Simulation summary

scattering in proportion to the density of states in r2SCAN with spin-orbit coupling run on stannic sulfide in R-3m, temperature: 600, doping: 20 finished: n-type Seebeck coefficient S (n = 10²⁰ cm⁻³, T = 600 K, scattering rate ∝ DOS) = -147 μV K⁻¹, thermopower at p = 10²⁰ cm⁻³ and T = 600 K with a scattering rate proportional to the density of states = 334 μV K⁻¹
r2SCAN+rVV10 run on Hg2TeO4 in C2/c finished: crystallographic density Dx = 9.41 g cm⁻³, E_coh = 2.94 eV atom⁻¹, density of states at the Fermi energy = 0.06 per eV per atom
Boltzmann equation in r2SCAN+rVV10 run on CaCd2As2 in P-3m1, temperature: 300 finished: average lattice thermal conductivity at 300 K (r2SCAN+rVV10) = 2.76 W/(m·K)
r2SCAN+rVV10 run on Ru6MgP4 in P-6m2 finished: total magnetic moment per atom = 0.00 μ_B/atom
r2SCAN+rVV10 run on CdHgSiTe4 in P-421m finished: total magnetic moment per atom = 0.00 μ_B/atom
DFT-r2SCAN run on Sn2Rh in I4/mcm finished: average volume per atom = 19.8 Å³/atom [measured: volume 19.37 Å³/atom (diffraction)]
DFT-PBEsol run on AlHg2Li2 in I4mm finished: heat of formation = -0.26 eV atom⁻¹
DFT (LDA) run on bismuth iron oxide in R3c finished: total magnetic moment per atom = 0.00 μ_B/atom [measured: BiFeO3 (perovskite): saturation moment per atom 0.01 μB (in a saturating field, 5 K, weak ferromagnetism of canted antiferromagnet, epitaxial film, SQUID magnetometry)]
r2SCAN, from the optical spectrum run on LiSiSb in F-43m finished: Drude plasma frequency = 4.51 eV
r2SCAN+D3 run on BeCH4Cl2 in Ama2 finished: crystallographic density Dx = 1.42 g cm⁻³, formation energy ΔEcp relative to the most competing phases = 10 meV atom⁻¹
DFT-PBE run on platinum digermanide in Pa-3 finished: calculated energy gap = 0.00 eV [measured: PtGe2 (Pnnm): band gap 0 eV (metallic, no gap)]
DFT-PBEsol run on Na3K7Cl10 in Cmmm finished: heat of formation = -1.93 eV atom⁻¹
r2SCAN, of the electrons alone, at long wavelengths run on wurtzite zinc monoselenide in P63mc finished: refractive index = 2.509, optical anisotropy Δn = 0.023 [measured: ZnSe (zincblende, F-43m): refractive index 2.43 (at 1400 nm, 300 K)]
DFT-PBEsol run on Zr2Sc3S4 in P-3m1 finished: ρ(300 K) for 8 nm × 8 nm wire = 58.5 μΩ·cm
DFT-HSE06 run on RbB2F7 in P2/c finished: calculated energy gap = 10.27 eV
DFT-HSE06 run on zirconium nitride iodide in P42/nmc finished: calculated energy gap = 2.22 eV
DFT-r2SCAN run on MgY3H8 in Pm-3m finished: crystallographic density Dx = 3.74 g cm⁻³, formation energy ΔEcp relative to the most competing phases = 53 meV atom⁻¹, E_coh = 3.35 eV atom⁻¹, density of states at the Fermi energy = 0.20 per eV per atom
r2SCAN+D4 run on Bi2OS2 in C2/m finished: crystallographic density Dx = 6.87 g cm⁻³
DFT-r2SCAN run on Zn2Si2O3(PO4)2 in C2 finished: total magnetic moment per atom = 0.00 μ_B/atom
DFT-HSE06 run on BaN3I in P4/nmm finished: calculated energy gap = 4.85 eV
r2SCAN+rVV10 run on As4Te3S3 in P21 (remark: without LO-TO splitting) finished: highest optical phonon frequency at Γ = 368 cm-1
r2SCAN+rVV10 run on Tl2SeCl6 in Fm-3m finished: mean refractive index change per unit pressure = 53.45 10⁻³ per GPa, highest photoelastic stress coefficient = 33.23 per TPa, maximum M2 (longitudinal acoustic mode) = 112.4 10⁻¹⁵ s³/kg, maximum n⁷p²/(ρv) for Brillouin scattering = 1021.3 10⁻⁹ m² s/kg
DFT-r2SCAN run on Sn3SeS2 in Pnma finished: static dielectric constant κ = 23.9
DFT-r2SCAN run on Nb3VB4O16 in P-4m2 finished: total magnetic moment per atom = 0.00 μ_B/atom